Cd2HgTe3 (space group I-4m2, tetragonal) by r2SCAN meta-GGA => calculated E_g^dir 0.620 eV
TiV2NbO8 (space group Immm, orthorhombic) by SevenNet-0 (machine-learned potential) => lowest optical-branch frequency at the BZ center (negative for an imaginary mode) -362.5 cm-1
MgGd2Ge2 (space group P4/mbm), +1.5% uniaxial strain along [001] by MACE-MPA-0 (machine-learned potential) => volume 23.4 Å^3/atom [experimental value: unstrained MgGd2Ge2 (P4/mbm): volume = 22.77 Å³/atom (diffraction)]
ordered InTe0.125Se0.125S0.75 (space group Cm, monoclinic), -1% biaxial strain parallel to (010) by r2SCAN meta-GGA => calculated energy gap 1.54 eV
MgCd2Te3 (space group P3m1, trigonal), -1% biaxial strain parallel to (0001) by DFT (PBEsol) (remark: doubtful) => ε_∞ (isotropic average) 7.709
ordered ZnS0.5Se0.5 (space group Cm, monoclinic) by HSE06@PBE => calculated E_g^dir 2.787 eV
ordered Ba0.5Sr0.5Bi3 (space group P4/mmm, tetragonal), under uniaxial strain of -3% in the [100] direction, other dimensions fixed by DFT (PBEsol) => average distance from each atom to its closest neighbor 3.483 angstrom, minimum first-shell coordination distance d_min of Sr 3.476 angstrom, largest Sr–ligand distance in the first coordination shell 3.539 angstrom
rock-salt EuS, -1.6% axial strain in the [111] direction by TPSS => Fermi velocity averaged over the Fermi surface 1.418 10⁵ m/s, maximum local spin moment 6.400 Bohr magnetons
ScBi2AlO6 (space group R3) by DFT (PBE) (remark: doubtful) => m_h* (harmonic average over directions) 2.054 m₀
Cs2SnI6 (space group Fm-3m), -1% uniaxial strain along [001] by DFT (PBEsol) (remark: without LO-TO splitting) => highest-frequency Γ mode without LO–TO splitting 158 cm-1
GeSe (space group F-43m) by r2SCAN meta-GGA => volume 30.9 Å^3/atom [experimental value: GeSe (Pnma): volume = 22.91 Å³/atom (diffraction)]
Gd2CuO4 (space group I4/mmm, tetragonal) by WC (remark: doubtful) => density of states within about 0.2 eV of the Fermi energy 0.107 states/eV per atom, DOS spin polarization near E_F 8.45 %
rock-salt TiN (space group Fm-3m, cubic), under +4.5% shear between [001] and [110] by GFN1-xTB (tight binding) (remark: without LO-TO splitting) => highest-frequency Γ mode without LO–TO splitting 287 cm-1
MnCoNi2 (space group Pmmm, orthorhombic) by DFT (PBE) => formation energy per atom -0.01 eV per atom
InGaAlN3 (space group Cm, monoclinic), -0.5% biaxial strain parallel to (001) by DFT (PBEsol) => energy relative to the unstrained structure 0.632 meV per atom, average in-plane stress (tensile positive) -1.531 GPa
CuIn2PS2 (space group I-4m2, tetragonal) by DFT (PBEsol) => volume 22.3 Å^3/atom
ZnSnN2 (space group P-4m2, tetragonal) by DFT (PBEsol) (remark: doubtful: it includes the strain energy of another functional's geometry) => E − E(R3m ordering) -100.9 meV per atom
ordered Ba0.5Sr0.5ZrO3 (space group Pmm2, orthorhombic) by rigid-ion Morse (force field) (remark: doubtful) => volume 14.6 Å^3/atom
YMn2GeC (space group Cmcm, orthorhombic), AFM stacking of FM (100) layers by DFT (PBEsol) => density of states within about 0.4 eV of the Fermi energy 0.796 states/eV per atom, maximum local spin moment 1.147 Bohr magnetons, energy relative to the FM-initialized state 44.35 meV per Mn atom
RuAl2 (space group I4/mmm, tetragonal), under uniaxial strain of -1.5% in the [100] direction, other dimensions fixed by MACE-MPA-0 (machine-learned potential) => energy relative to the unstrained structure 2.827 meV per atom, uniaxial stress (tension positive) -4.528 GPa
Nb2TiWO8 (space group Cm, monoclinic) by DFT (PBEsol) => volume 12.4 Å^3/atom
ordered Hf0.5Zr0.5O2 (space group Pc, monoclinic), -1% biaxial strain parallel to (001) by r2SCAN meta-GGA => volume 11.0 Å^3/atom
LiSb2 (space group Cmcm, orthorhombic) by r²SCAN+D3(BJ) => density of states within about 0.2 eV of the Fermi energy 0.332 states/eV per atom
MgNiZn (space group Imma, orthorhombic), -1.5% axial strain in the [100] direction by DFT (PBE) => calculated energy gap 0.00 eV